DFT results

SrPbSn$_{2}$O$_{6}$ [I4mm, No. 107]
functional: MACE-MPA-0 (machine-learned potential)
average volume per atom: 14 Å3/atom

zinc-blende ZnSe
functional: MS2
average volume per atom: 23 Å3/atom
measured: volume 22.55 Å³/atom (diffraction)